Calculated properties

Formula	Symmetry	experiment	Method	Atomic volume [Å3/atom]
AgInTe2	I-42d	volume 33.02 Å³/atom (diffraction)	PET-MAD-S 1.6 (machine-learned potential)	34.0
Se2PtS6	C2/m	-	PET-MAD-S 1.6+D3(BJ) (machine-learned potential)	20.5
Co3Ga	I4/mmm	-	r2SCAN	11.6
CdHg3Se2Te2	R3m	-	Stillinger-Weber (force field)	30.8
CsCo2S2	I4/mmm	-	CHGNet 0.3.0 (machine-learned potential)	20.6
V5Au	P2/m	-	vdW-DF2	14.9
Sr4AuGa	P4/mmm	-	PET-MAD-S 1.6 (machine-learned potential)	36.8
TiSiO4	P63mc	-	HSE06	20.3
SrYPb6	Fm-3m	-	LDA	27.7
PtAu3Pd2Cu6	I4mm	-	r2SCAN	13.9
oP10-CrB4	-	CrB4 (Immm): volume 7.48 Å³/atom (293 K, diffraction)	MACE-MPA-0 (machine-learned potential)	7.5
Lu4PdAuCu2	Pm	-	PET-OMat-S (machine-learned potential)	21.0
CdHg2SeTe2	Imm2	-	Stillinger-Weber (force field)	31.7
Y3PbC	Pm-3m	-	PET-MAD-S 1.6 (machine-learned potential)	23.7
A15 V3Pt	Pm-3n	volume 13.89 Å³/atom (diffraction)	PBEsol	13.4
AgBi2SbTe4	I4/mmm	-	HISS	30.8
NbSe2	Cm	NbSe2 (P-6m2): volume 21.56 Å³/atom (diffraction)	r²SCAN+D3(BJ)-ATM	22.3
Pb4Sn4SeS5Te2	Fmm2	-	BEEF-vdW	30.0
InAsSnS	R3m	-	SevenNet-l3i5 (machine-learned potential)	28.3
AgCuAu2Sn2	Immm	-	PBEsol	18.7
InBi	P-6m2	InBi (P4/nmm): volume 29.88 Å³/atom (diffraction)	r²SCAN+SOC	30.0
Ag2HgBr4	Fmm2	-	r2SCAN	32.1
Ti2CuAl4	R3m	-	EAM (force field)	16.5
Zr5NbAu2	P-4m2	-	MACE-MPA-0 (machine-learned potential)	20.1